First-principles data

HSE06 predicts that TiZrC in P3m1, trigonal has a DOS within ~0.2 eV of E_F of 0.407 states/eV per atom and a mean carrier speed at the Fermi energy of 4.126 10⁵ m/s.
rev-vdW-DF2 predicts that BaZnGaSi2 in I-4m2, tetragonal has a DOS within ~0.2 eV of E_F of 0.213 states/eV per atom.
r²SCAN predicts that CsCl-type CoSi in Pm-3m (+0.5% uniaxial strain along [001]) has a DOS within ~0.2 eV of E_F of 0.466 states/eV per atom, a mean carrier speed at the Fermi energy of 2.753 10⁵ m/s, a spin polarization near E_F of -63.15 %, a largest single-site spin moment (m_max) of 0.971 Bohr magnetons, a total energy per atom referenced to zero strain of 0.201 meV per atom and a uniaxial stress (+ tensile, − compressive) of 1.226 GPa.
r²SCAN predicts that MgLaSn2 in P4/mmm, tetragonal has a DOS within ~0.2 eV of E_F of 0.536 states/eV per atom.
r²SCAN predicts that ZrIrCoAl in F-43m (+2.4% biaxial strain in the (001) plane, other dimensions held) has a DOS within ~0.2 eV of E_F of 0.275 states/eV per atom, a mean carrier speed at the Fermi energy of 4.749 10⁵ m/s, a spin polarization near E_F of 99.35 %, a largest single-site spin moment (m_max) of 1.384 Bohr magnetons, a total energy per atom referenced to zero strain of 21.50 meV per atom and a ⟨σ_∥⟩ (tension positive) of 8.937 GPa.
PBEsol predicts that TaMoNiPt in Pmmm has a DOS within ~0.2 eV of E_F of 0.753 states/eV per atom, a mean carrier speed at the Fermi energy of 3.767 10⁵ m/s, a G_VRH of 115.6 GPa, a Young's modulus E in the Hill approximation of 302.7 GPa, a Poisson's ratio ν_H in the Hill approximation of 0.309 and an aggregate compressional wave velocity V_P of 5.225 km s⁻¹.
SOGGA gives ZrCu2Zn in Fm-3m, cubic a DOS within ~0.2 eV of E_F of 0.332 states/eV per atom, a mean carrier speed at the Fermi energy of 5.605 10⁵ m/s, an intraband plasma frequency ω_p (isotropic average) of 4.309 eV and a direction-averaged ρλ of 15.46 10⁻¹⁶ Ω m².
PBEsol predicts that InGa2NAs2 in Imm2, orthorhombic (+3.38% shear, axes [100] and [001]) has a DOS within ~0.2 eV of E_F of 0.090 states/eV per atom, a total energy per atom referenced to zero strain of 3.477 meV per atom and a shear stress component of 1.662 GPa.
Measurements on Mo (Im-3m) find a plasma energy of 5.78 eV (from infrared Drude fit, optical). Measurements on Mo (Im-3m) find a product of resistivity and mean free path of 6.2 10⁻¹⁶ Ω m² (film, 295 K, by Fuchs' model, Fuchs-Sondheimer fit of resistivity against thickness). PBEsol gives bcc Mo a DOS within ~0.2 eV of E_F of 0.626 states/eV per atom, a mean carrier speed at the Fermi energy of 7.946 10⁵ m/s, an intraband plasma frequency ω_p (isotropic average) of 8.808 eV and a direction-averaged ρλ of 5.900 10⁻¹⁶ Ω m².
PBEsol gives VWTi2Si4 in Pmm2, orthorhombic a DOS within ~0.2 eV of E_F of 0.557 states/eV per atom, a G_VRH of 51.63 GPa, a Young's modulus E in the Hill approximation of 141.0 GPa, a Poisson's ratio ν_H in the Hill approximation of 0.365, an aggregate compressional wave velocity V_P of 6.106 km s⁻¹ and a polycrystalline transverse sound velocity of 2.814 km s⁻¹.
SOGGA predicts that Hf4CN2 in I-4m2, tetragonal has a DOS within ~0.2 eV of E_F of 0.552 states/eV per atom.
PBEsol gives LaAlSi2 in P-3m1, trigonal a DOS within ~0.2 eV of E_F of 0.315 states/eV per atom.